DFT results

We ran PET-OMat-S (machine-learned potential) on Pt (space group Fm-3m) and found that its v_L (polycrystal) is 3.879 km s⁻¹, its isotropic aggregate V_S is 1.491 km s⁻¹ and its Debye temperature from elastic constants is 201.3 K. Experimentally, Pt (Fm-3m) has a longitudinal speed of sound of 3.96 km/s (polycrystal, 293 K), a transverse speed of sound of 1.72 km/s and a Debye temperature of 230 K (moderate-temperature value).

We ran MS2 on As substituting for S in WMoS2Se2 (space group P-6m2) (under +1.5% of biaxial strain in the (0001) plane (on the ordered crystal's own axes), 25% As) (remark: doubtful) and found that its net spin magnetic moment per cell is 0.147 Bohr magnetons and its largest atomic spin magnetic moment is 0.096 Bohr magnetons.

We ran DFT (LDA) on a (101̄0)-oriented hexagonal intermetallic YGaPb surface (space group P6̄2m, no. 189) (6.6 Å film) (remark: doubtful) and found that its density of states within about 0.2 eV of the Fermi energy is 0.631 states/eV per atom.

When the (112̄0) face of rhombohedral titanium aluminum oxide (TiAlO₃) (space group R3c, no. 161) (7.4 Å film) is calculated with DFT-PBEsol, the density of states within about 0.2 eV of the Fermi energy is 0.362 states/eV per atom, the spin polarisation in the vicinity of the Fermi level is 99.83 % and the largest atomic spin magnetic moment is 0.732 Bohr magnetons.

We ran DFT-PBE on a (001)-oriented rock-salt titanium mononitride surface (space group Fm3̄m, no. 225) (6.4 Å film) and found that its mean nearest-neighbour distance is 2.062 Å, its distance between the top and bottom atomic planes of the slab is 4.393 Å and its shortest interatomic distance d_min is 1.993 Å.

We ran DFT-r2SCAN on boron substituting for carbon in cubic Hf₄C₃N (space group Pm3̄m, no. 221) (1 in 12) (remark: doubtful) and found that its substitutional energy is 1.14 eV.

When a neutral Ga-on-In antisite in InGaP2 (space group P3m1) (36-atom cell, from the pure elements) is calculated with DFT-PBEsol, the defect formation energy is -0.49 eV.

When the (101) face of tetragonal sodium gallium selenide (NaGaSe₂) (space group I4/mcm, no. 140) (4.9 Å film) is calculated with PBE0@PBE, the valence band maximum below the vacuum level is 5.41 eV.

We ran DFT-PBE on a (110) surface slab of sodium mercury oxide (Na₂HgO₂) (about 7 Å thick, with Pb for the outermost Hg) and found that its valence band maximum below the vacuum level is 4.36 eV.

We ran DFT-PBEsol on a (112̄0)-oriented rhombohedral MgCd₄Se₃Te₂ surface (space group R3m, no. 160) (4.4 Å film) and found that its calculated E_g is 2.08 eV.

When rhombohedral ordered CdS₀.₈Te₀.₂ (space group R3m, no. 160) is calculated with MACE-MPA-0 (machine-learned potential), the K_0 is 45 GPa.

When orthorhombic scandium ruthenium carbide (Sc₃RuC₄) (space group Immm, no. 71) is calculated with r2SCAN+D3(BJ)-ATM, the calculated E_g is 0.00 eV.

We ran DFT (LDA) on GaAl2InO6 (space group R3) and found that its E_form is -2.67 eV/atom.

When silver substituting for iridium (site 2 of 2) in tetragonal intermetallic PaIr₃ (space group P4/mmm, no. 123) (under +2.4% of biaxial strain in the (001) plane, 1 in 24) is calculated with DFT-r2SCAN, the density of states within about 0.4 eV of the Fermi energy is 0.518 states/eV per atom.

When a (101̄0)-oriented 4H-silicon carbide surface (space group P6₃mc, no. 186) (10.7 Å film, hydrogen-capped) is calculated with DFT (LDA), the electron affinity χ is 2.64 eV.

We ran DFT-PBEsol on Si substituting for Al in Al4SbAs3 (space group P-42m) (under +1.5% of biaxial strain in the (001) plane, 6.25% Si) and found that its unit cell dimension a is 5.891 Å, its lattice parameter c is 5.666 Å, its avg. dopant–NN distance (4 neighbors) is 2.470 Å and its ΔV_atom/V_atom is -0.590 %.

When tetragonal ordered AlP₀.₈As₀.₂ (space group I4̄, no. 82) is calculated with DFT-PBE, the volume is 21.4 Å³ per atom.

We ran PET-MAD-S 1.6 (machine-learned potential) on Se substituting for As (site 1 of 5) in Ga3Al2As5 (space group R3m) (1 in 20) and found that its substitutional energy is -0.24 eV.

We ran DFT-PBEsol on magnesium substituting for gallium in tetragonal ordered Ga₀.₅Al₀.₅P (space group P4̄m2, no. 115) (1 in 8) (remark: doubtful) and found that its substitutional energy is 0.80 eV.

We ran DFT-PBE on a neutral N vacancy in willemite-II Si3N4 (space group I-43d) (28-atom cell) and found that its mean outward NN displacement Δr around the defect is -0.052 Å and its greatest distance moved by any host atom is 0.079 Å.

We ran PET-OMat-S (machine-learned potential) on monoclinic Os₂CrFeSb₆As₂ (space group Cm, no. 8) and found that its volume is 20.4 Å³ per atom.

We ran HSE06@PBE on a neutral gallium-on-aluminum antisite defect in orthorhombic gallium aluminum nitride (Ga₂AlN₃) (space group Imm2, no. 44) (30-atom cell) and found that its calculated widest gap in the density of states around E_F is 3.676 eV and its calculated E_gap (HOMO-LUMO) is 3.676 eV. Experiment gives Ga2AlN3 (alloy, P63mc) a band gap of 4.09 eV (film, photoluminescence peak).

We ran DFT-PBEsol on N substituting for C (next to 6 Ta) in HfTa4C5 (space group C2/m) (1 in 15) and found that its unit cell dimension a is 10.47 Å, its unit-cell edge length b is 3.159 Å, its lattice parameter c is 7.741 Å, its avg. dopant–NN distance (6 neighbors) is 2.275 Å and its ΔV_atom/V_atom is -0.218 %.

When trigonal GeSi₂ (space group P3m1, no. 156) is calculated with DFT-PBEsol, the volume is 21.0 Å³ per atom.